DFT results

compound	symmetry	system	functional	calculated energy gap [eV]	experimental value
TaC	-	(110) slab, about 8 Å thick, with Ti for the outermost Ta	PW91	0.00	-
rock-salt ZrN	Fm-3m	(001) surface, 11.4 Å film	r2SCAN+rVV10	0.00	bulk ZrN (Fm-3m): band gap 0 eV (a metal, no gap)
(11-20)-oriented ordered Sr0.5Ca0.5O surface	#187	3.4 Å film	HSE06+D3(BJ)	1.39	-
(100)-oriented SiO2 surface	#4	13.1 Å film	revTPSS	1.97	bulk SiO2 (phase not stated): band gap 9.0 eV (indirect)
ordered PbSe0.5Te0.5	#166	-	HSE03	0.67	PbSe0.5Te0.5 (alloy, Fm-3m): band gap 0.3 eV (300 K, optical gap)
(11-20)-oriented CuInO2 surface	#156	3.5 Å film	PBE+D3(BJ)	0.85	-
(001)-oriented NaCl-type SrS surface	-	11.8 Å film	HSEsol	3.28	bulk SrS (face-centred cubic, Fm-3m): band gap 4.3 eV
CaPbF4	#11	-	HSE06@PBE	6.23	-
WS2	P63/mmc	sheet, 3 layers	HSE06@PBE	1.63	WS2 (monolayer, P63/mmc): optical gap 2.0 eV (monolayer, film, photoluminescence)
Ga5PAs4	R3m	-	LDA	0.26	GaP0.2As0.8 (alloy, F-43m): band gap 1.67 eV (polycrystal, 1e+17 carriers per cm³, 300 K, direct, electroreflectance)
ordered W0.5Mo0.5S2	-	atomically thin sheet	PBE	1.70	-
monoclinic LaTaO4	P21/c	(001) surface, 3.8 Å film	PBEsol	4.25	-
rock-salt ZnO	Fm-3m	(110) surface, 10.7 Å film	LDA	0.00	bulk ZnO (wurtzite, P63mc): band gap 3.2 eV
LaAgF4	#166	-	PBEsol	2.32	-
B19 MoIr	#51	-	r2SCAN	0.00	band gap 0 eV (a metal, no gap)
BiSb3Te6	#6	atomically thin sheet, 2 layers	HSE06	0.65	bulk BiSb3Te6 (alloy, R-3m): band gap 0.17 eV (FTIR absorption edge)